{"compound": "ordered Hf₀.₅Zr₀.₅O₂", "space_group": "I4̄m2, tetragonal", "system": "1 + 1 superlattice", "method": "GGA-PBE", "Γ-point frequency of the computational cell's topmost phonon branch [1/cm]": 617.1}
{"compound": "copper(I) iodide (CuI)", "system": "2D form, two layers, turned 180°, I over I", "method": "HSE03", "calculated energy gap [eV]": 2.88}
{"compound": "rock-salt LiBr", "space_group": "Fm-3m", "method": "HSEsol", "calculated energy gap [eV]": 5.98, "expt.": "band gap 7.6 eV (NaCl structure)"}
{"compound": "TiW2VC2", "space_group": "Pm", "method": "optB88-vdW", "calculated energy gap [eV]": 0.00}
{"compound": "S₂Se₂SnZr", "space_group": "Cm, monoclinic", "system": "1 + 1 superlattice", "method": "DFT-LDA", "calculated energy gap [eV]": 0.00}
{"compound": "magnesium iodide (MgI₂)", "system": "2D form, two layers, parallel, I over a deeper I", "method": "r²SCAN+D3(BJ)", "calculated minimum direct band gap [eV]": 4.715}
{"compound": "bcc Fe", "space_group": "Im-3m", "method": "r2SCAN meta-GGA", "N(E) within ~0.4 eV of E_F [states/eV per atom]": 0.661, "degree of spin polarisation around E_F [%]": -65.46, "maximum atom-resolved spin moment [μ_B]": 2.859, "expt.": "ordered moment 2.2 μB (for Fe, neutron scattering)"}
{"compound": "tungsten dioxide (WO₂)", "system": "2D form, two layers, parallel, O over a hollow", "method": "DFT-LDA", "calculated minimum direct band gap [eV]": 1.646}
{"compound": "ordered K₀.₅Na₀.₅LiTe", "space_group": "Pccm, orthorhombic", "system": "2 + 2 superlattice", "method": "DFT-LDA", "average volume per atom [Å^3/atom]": 25.5}
{"compound": "Ce₂I₂Te", "system": "2D form", "method": "PBE+D3(BJ)", "N(E) within ~0.2 eV of E_F [states/eV per atom]": 2.595, "degree of spin polarisation around E_F [%]": 81.12, "maximum atom-resolved spin moment [μ_B]": 1.036}
{"compound": "AsBrZr", "system": "2D form, two layers, parallel, As over As", "method": "HSE06@PBE", "remark": "doubtful", "ionization energy [eV]": 4.80}
{"compound": "MoSe₄Ti", "space_group": "P6̄m2, hexagonal", "method": "optB88-vdW", "remark": "doubtful: it includes the strain energy of another functional's geometry", "formation enthalpy [eV per atom]": -0.85}
{"compound": "CdHgS2", "space_group": "P3m1", "system": "2 + 2 superlattice", "method": "CHGNet 0.3.0 (machine-learned potential)", "average volume per atom [Å^3/atom]": 26.6}
{"compound": "CNTaV", "space_group": "Pmn2₁, orthorhombic", "system": "1 + 1 superlattice", "method": "revTPSS", "remark": "doubtful: it includes the strain energy of another functional's geometry", "formation enthalpy [eV per atom]": -0.73}
{"compound": "AlCu₂IrMo₂Ni₂", "space_group": "Pmmm, orthorhombic", "system": "2 + 2 superlattice", "method": "GGA-PBEsol", "formation enthalpy [eV per atom]": 0.03}
{"compound": "AlGaInP₃", "space_group": "Pm, monoclinic", "system": "1 + 1 superlattice", "method": "MACE-MPA-0 (machine-learned potential)", "formation enthalpy [eV per atom]": -0.41}
{"compound": "CoNiPd", "space_group": "P3m1, trigonal", "method": "GGA-PBE", "net magnetization [μB per atom]": 0.93}
{"compound": "rubidium niobate (RbNbO₃)", "space_group": "P4mm, tetragonal", "method": "MACE-MPA-0 (machine-learned potential)", "formation enthalpy [eV per atom]": -2.55}
{"compound": "MgVAsP", "space_group": "P-6m2", "system": "2 + 2 superlattice", "method": "PET-OMat-S (machine-learned potential)", "B_0 [GPa]": 88}
{"compound": "WSiGe", "space_group": "Cmmm", "system": "1 + 1 superlattice", "method": "DFT-LDA", "θ_D from elastic constants [K]": 542.9}
{"compound": "SSeSr", "space_group": "Cmme, orthorhombic", "system": "2 + 2 superlattice", "method": "GGA-PBEsol", "directional harmonic mean hole mass ⟨1/m_h*⟩⁻¹ [m_e]": 0.849}
{"compound": "Mg3In3SiGe", "space_group": "Pm", "system": "1 + 1 superlattice", "method": "RPBE", "formation enthalpy [eV per atom]": 0.04}
{"compound": "HfO₄Sn", "space_group": "P2₁/c, monoclinic", "method": "GGA-PBE", "average bond length from Sn to its 6 closest atoms [Å]": 2.092}
{"compound": "CrMo", "space_group": "Cmmm, orthorhombic", "system": "3 + 3 superlattice", "method": "GGA-PBE", "N(E) within ~0.4 eV of E_F [states/eV per atom]": 0.809}